Simulation summary

Task: estimate the HSE06 result for monoclinic ordered AgSbSe$_{2.5}$S$_{0.5}$ in Cm, No. 8.
Answer: calculated bandgap energy 0.00 eV

Task: estimate the HISS result for the tetragonal Cr$_2$CoB$_2$ (101) surface in P4/mbm, No. 127 (5.2 Å film) (remark: doubtful).
Answer: calculated bandgap energy 0.41 eV

Task: estimate the vdW-DF3-opt2 result for Ca10N4SeS3 in P1.
Answer: calculated bandgap energy 1.38 eV

Q: What does PBEsol give for monoclinic Sr$_2$IrNiGa$_4$ in Pm, No. 6?
A: The calculated bandgap energy is 0.00 eV.

Q: What does HSE12s give for the monoclinic KHfO$_3$ (010) surface in C2/c, No. 15 (11.4 Å film)?
A: The calculated bandgap energy is 1.07 eV.

Task: estimate the HSE06 result for monoclinic Zn$_3$Se$_2$Te in Cc, No. 9.
Answer: calculated bandgap energy 2.13 eV

Task: estimate the PBEsol result for the tetragonal Th$_2$NSbO (100) surface in I$\bar{4}$m2, No. 119 (12.0 Å film).
Answer: calculated bandgap energy 0.00 eV

In experiments on bulk Al (Fm-3m), the band gap is 0 eV (a metal, no gap).
Task: estimate the HISS result for the rhombohedral aluminum (10$\bar{1}$1) surface in R$\bar{3}$m, No. 166 (12.2 Å film).
Answer: calculated bandgap energy 0.00 eV

Task: estimate the r2SCAN+D3(BJ) result for the Rb2NaRuF6(110) surface in Fm-3m, No. 225 (t_film = 6.0 Å).
Answer: calculated bandgap energy 0.98 eV

Task: estimate the HSE06 result for the tetragonal Hf$_2$VC$_3$ (110) surface in I4/mmm, No. 139 (4.5 Å film).
Answer: calculated bandgap energy 0.00 eV

In experiments on bulk BaZnOS (Cmcm), the optical gap is 3.9 eV (give or take 0.3, at an unstated temperature, by diffuse-reflectance spectroscopy).
Q: What does HSE06 give for the (100) surface of BaZnOS in Pca21 (15.6 Å film)?
A: The calculated bandgap energy is 3.12 eV.

Task: estimate the GW (G₀W₀@PBEsol) result for monoclinic Sr$_3$CoC$_3$P$_2$N in Pm, No. 6.
Answer: calculated bandgap energy 1.00 eV

Task: estimate the HSE06 result for a (0001)-oriented film of Ir$_4$Co (about 11 Å thick ({111} on the underlying cubic axes), with Pt for the outermost Ir).
Answer: calculated bandgap energy 0.00 eV

Q: What does HSE06 give for the rhombohedral Hf$_2$GaC (11$\bar{2}$0) surface in R$\bar{3}$m, No. 166 (4.9 Å film)?
A: The calculated bandgap energy is 0.00 eV.

Task: estimate the HSE06 result for trigonal Sr$_2$TiMnSe$_6$ in P$\bar{3}$m1, No. 164.
Answer: calculated bandgap energy 0.00 eV

Task: estimate the vdW-DF3-opt2 result for hexagonal SrHOCl in P6$_3$mc, No. 186.
Answer: calculated bandgap energy 4.87 eV

Q: What does WC give for cubic RuFeRhGa in F$\bar{4}$3m, No. 216?
A: The calculated bandgap energy is 0.00 eV.

Q: What does rVV10 give for the (100) surface of Na3BrI2 in Immm (11.0 Å film)?
A: The calculated bandgap energy is 2.96 eV.

Q: What does HSE03 give for hexagonal MgLu$_2$B$_6$ in P6/mmm, No. 191?
A: The calculated bandgap energy is 0.00 eV.

Task: estimate the HSE06 result for monoclinic Zr$_2$NbVO$_8$F$_2$ in Cm, No. 8.
Answer: calculated bandgap energy 4.62 eV

Task: estimate the r2SCAN result for a sheet of CoSb2F12 in P-1 (2 layers).
Answer: calculated bandgap energy 1.99 eV

Task: estimate the r2SCAN+rVV10 result for the marcasite-type nickel diselenide (100) surface in Pnnm, No. 58 (9.7 Å film).
Answer: calculated bandgap energy 0.00 eV

When Cu2ZnSiTe4 (stannite, I-42m) is measured, the band gap is 1.47 eV (300 K, direct).
Q: What does rSCAN give for triclinic Cu$_2$ZnSiTe$_4$ in P1, No. 1?
A: The calculated bandgap energy is 0.42 eV.

Q: What does AM05 give for rhombohedral CaPd$_4$Ga$_2$Al in R$\bar{3}$m, No. 166?
A: The calculated bandgap energy is 0.00 eV.